DFT results

Hf1 Sc1 Zr3 in Cm, monoclinic (+2.4% (001) biaxial strain) was studied in DFT-r2SCAN, where its lattice constant a equals 10.37 angstrom, its cell parameter along the b axis equals 4.617 angstrom, its c equals 7.244 angstrom, its density equals 6.950 g/cm3, its average nearest-neighbour interatomic distance equals 3.150 angstrom and its minimum first-shell distance around Hf equals 3.169 angstrom.

In3AlSb4 in Pm was studied in DFT-r2SCAN, where its lattice constant a equals 7.496 angstrom, its cell parameter along the b axis equals 4.554 angstrom, its c equals 7.882 angstrom, its density equals 5.298 g/cm3, its average nearest-neighbour interatomic distance equals 2.755 angstrom and its conventional-cell β equals 90.02 °.

Measurements on F6 Ni1 Sr1 (R-3m) at ambient pressure find a = 7.074, c = 6.656 Å (diffraction). F6 Ni1 Sr1 in R-3m, rhombohedral (4 GPa) was studied in DFT-HSE06, where its lattice constant a equals 7.013 angstrom, its c equals 6.578 angstrom, its density equals 4.628 g/cm3, its average nearest-neighbour interatomic distance equals 1.866 angstrom, its minimum first-shell distance around Ni equals 1.756 angstrom and its maximum first-shell bond length around nickel equals 1.756 angstrom.

Within DFT-r2SCAN, Al3 Ni2 Ta1 in P4/mmm, tetragonal is found to have a lattice constant a of 2.853 angstrom, a c of 9.797 angstrom, a density of 7.898 g/cm3, an average nearest-neighbour interatomic distance of 2.532 angstrom and an Al–neighbour distance averaged over the 4 closest atoms of 2.471 angstrom.

AlB2N3 in P-4m2 was studied in DFT-HSE06, where its lattice constant a equals 2.699 angstrom, its c equals 11.84 angstrom, its density equals 3.489 g/cm3, its average nearest-neighbour interatomic distance equals 1.657 angstrom, its minimum first-shell distance around N equals 1.605 angstrom and its maximum first-shell bond length around nitrogen equals 1.808 angstrom.

Ba1 Rh1 Si2 in R-3m, rhombohedral was studied in DFT-r2SCAN, where its lattice constant a equals 4.098 angstrom, its c equals 18.00 angstrom, its density equals 5.640 g/cm3 and its average nearest-neighbour interatomic distance equals 2.673 angstrom.

Within DFT-r2SCAN, BeZnTe2 in Pmn21 (+2.4% uniaxial strain along [001]) is found to have a lattice constant a of 4.124 angstrom, a cell parameter along the b axis of 8.278 angstrom, a c of 6.024 angstrom, a density of 5.323 g/cm3, an average nearest-neighbour interatomic distance of 2.501 angstrom and a minimum first-shell distance around Be of 2.452 angstrom.

Within DFT-r2SCAN, ScAl3N4 in Amm2 (-2.4% uniaxial strain along [010]) is found to have a lattice constant a of 3.166 angstrom, a cell parameter along the b axis of 6.236 angstrom, a c of 9.158 angstrom, a density of 3.341 g/cm3, an average nearest-neighbour interatomic distance of 1.907 angstrom and a minimum first-shell distance around Sc of 2.021 angstrom.

Within DFT-r2SCAN, Si3 Sn1 in Pmma, orthorhombic (under uniaxial strain of -3% in the [001] direction) is found to have a lattice constant a of 4.026 angstrom, a cell parameter along the b axis of 4.087 angstrom, a c of 11.18 angstrom, a density of 3.663 g/cm3, an average nearest-neighbour interatomic distance of 2.421 angstrom and a minimum first-shell distance around Si of 2.380 angstrom.

O4 Sc1 Ta1 in I-4m2, tetragonal was studied in DFT-r2SCAN, where its lattice constant a equals 3.933 angstrom, its c equals 10.28 angstrom, its density equals 6.057 g/cm3, its average nearest-neighbour interatomic distance equals 1.994 angstrom, its minimum first-shell distance around Sc equals 2.054 angstrom and its maximum first-shell bond length around scandium equals 2.245 angstrom.

Within DFT-r2SCAN, Br2 I1 Tl1 in P6₃/mmc, hexagonal is found to have a lattice constant a of 5.250 angstrom, a c of 16.64 angstrom, a density of 4.105 g/cm3 and an average nearest-neighbour interatomic distance of 2.882 angstrom.

Measurements on O3 Sc1 Y1 (perovskite, Pnma) find a density of 4.931 g/cm³ (from unit-cell volume). Within DFT-r2SCAN, O3 Sc1 Y1 in R3c, rhombohedral is found to have a lattice constant a of 5.571 angstrom, a c of 14.41 angstrom, a density of 4.678 g/cm3 and an average nearest-neighbour interatomic distance of 2.105 angstrom.